Computed values

HSE06@PBE predicts that RbGaH4 (rubidium gallium hydride) (I-4m2) (under +3% shear between [001] and [110]) has a calculated bandgap of 4.94 eV.
r²SCAN gives Zn4SSe3 (Pm) (remark: doubtful: it includes the strain energy of another functional's geometry) a formation energy of -0.88 eV atom⁻¹.
GGA-PBEsol predicts that a freestanding sheet of Sn2SO (under an in-plane biaxial strain of +1%) has a total energy per atom referenced to zero strain of 0.758 meV atom⁻¹ and an average in-plane stress (tensile positive) of 0.392 N/m.
LDA gives WC-type MoC (-0.5% uniaxial strain parallel to [0001]) a density of electronic states g(E) within roughly 0.2 eV on either side of the Fermi level of 0.209 states/eV per atom, a Fermi-surface average of vF of 5.821 10⁵ m/s, a total energy per atom referenced to zero strain of 0.770 meV atom⁻¹ and a uniaxial stress (tension positive) of -4.298 GPa.
PBE+D3(BJ) predicts that W2TaReS8 (tungsten tantalum rhenium sulfide) (P-6m2) (+1% uniaxial strain parallel to [11-20]) has an average volume per atom of 17.8 A^3/atom.
GGA-PBEsol gives bcc Na a density of electronic states g(E) within roughly 0.2 eV on either side of the Fermi level of 0.459 states/eV per atom, a Fermi-surface average of vF of 10.64 10⁵ m/s, a Voigt–Reuss–Hill shear modulus of 2.82 GPa, a VRH-averaged elastic modulus E of 7.56 GPa, a c11 of 8.85 GPa and a c12 of 7.42 GPa. Experimentally, it has a shear modulus of 2.53 GPa, a Young's modulus of 6.8 GPa (bcc, 298 K), a C11 of 7.3 GPa (300 K) and a C12 of 6.3 GPa (single crystal, 298 K).
PBE0@PBE gives a freestanding sheet of InSe (indium selenide) a CBM depth below vacuum of 3.99 eV.
GGA-PBE gives YPbPSe (P4/mmm) a density of electronic states g(E) within roughly 0.2 eV on either side of the Fermi level of 0.040 states/eV per atom, a Voigt–Reuss–Hill shear modulus of 38.81 GPa, a VRH-averaged elastic modulus E of 97.25 GPa, a c11 of 123.7 GPa, a c12 of 61.42 GPa and a c13 of 18.22 GPa.
MACE-MPA-0 (machine-learned potential) gives PdCu2In3 (R3m) (at 4 GPa) an average volume per atom of 19.1 A^3/atom.
CHGNet 0.3.0 (machine-learned potential) predicts that Pt2Si (I4/mmm) (+0.5% uniaxial strain along [001]) has an average volume per atom of 15.8 A^3/atom. Measurements on unstrained Pt2Si (I4/mmm) find a volume of 15.49 Å³/atom (diffraction).
r²SCAN predicts that La2TiNiO6 (Fm-3m) has a calculated density of 6.709 g/cm³, a mean NN distance of 2.096 Å, a unit cell dimension a of 7.806 Å and an average distance from the Ti site to its 6 nearest neighbors of 1.923 Å.
PBEsol+U gives the Mg-Sc compound MgSc (Pm-3m) (keeping the MgEr lattice) (remark: without LO-TO splitting) a maximum zone-center phonon frequency (no LO-TO splitting) of 219 1/cm.
GGA-PBEsol predicts that Zn3S2Se (Imm2) has a unit cell dimension a of 3.854 Å, a b-axis length of 11.57 Å, a c-axis lattice parameter of 5.448 Å, a calculated density of 4.638 g/cm³, a mean NN distance of 2.338 Å and a shortest Zn–X distance (X in the first shell) of 2.321 Å.
PBE+D3(BJ) predicts that W2MoVS8 (tungsten molybdenum vanadium sulfide) (Pmm2) (-1% uniaxial strain parallel to [001]) has an average volume per atom of 16.9 A^3/atom.
MACE-MPA-0 (machine-learned potential) predicts that Ba2HgGeO5 (Pmm2) has an average volume per atom of 18.1 A^3/atom.
GGA-PBE gives SrHfO3 (strontium hafnium oxide) (P4mm) (external pressure of 10 GPa) (remark: doubtful: it includes the strain energy of another functional's geometry) a ΔH relative to R3m of 0.010 meV atom⁻¹.
GGA-PBEsol predicts that the Mn-Fe-Pb compound MnFePb4 (I422) has a total magnetic moment per atom of 0.91 μB per atom.
GGA-PBE predicts that MgZnSn2O6 (magnesium zinc tin oxide) (R3) has a formation energy of -1.67 eV atom⁻¹.
GFN1-xTB (tight binding) gives Ti4C3N (R-3m) (+0.75% biaxial strain in the (0001) plane) a total energy per atom referenced to zero strain of 1.712 meV atom⁻¹ and a mean biaxial stress (tension positive) of 3.488 GPa.
GGA-PBEsol gives Co3NiGe4 (cobalt nickel germanide) (R3) (ε_biax = -0.8% in the (0001) plane) (remark: doubtful: the k-mesh, or the interpolation on it, may be too coarse) a density of electronic states g(E) within roughly 0.2 eV on either side of the Fermi level of 0.437 states/eV per atom.
SevenNet-0 (machine-learned potential) predicts that NaInF4 (sodium indium fluoride) (R-3m) has a Voigt–Reuss–Hill shear modulus of 21.84 GPa, a VRH-averaged elastic modulus E of 58.22 GPa, a c11 of 102.5 GPa, a c12 of 64.61 GPa, a c13 of 34.10 GPa and a c33 of 72.41 GPa.
GGA-PBE gives Hf2TiMoN4 (R3m) (+0.75% biaxial strain in the (11-20) plane) a c-axis lattice parameter of 30.66 Å, a calculated density of 10.63 g/cm³, a mean NN distance of 2.194 Å, a shortest Mo–X distance (X in the first shell) of 2.198 Å, a maximum first-shell bond length around molybdenum of 2.239 Å and a strain along the (11-20) plane normal of -0.646 %.
GGA-PBEsol predicts that CdTe (cadmium telluride) (ε_biax = -1% in the (110) plane) (remark: without LO-TO splitting) has a maximum zone-center phonon frequency (no LO-TO splitting) of 145 1/cm. Experiment gives unstrained CdTe (F-43m) a highest zone-centre phonon of 141 cm⁻¹ (Raman scattering).
MS2 gives GeSi5N8 (Pm) (-2% biaxial strain in the (010) plane) a hole effective mass (harmonic mean over directions) of 1.021 mₑ.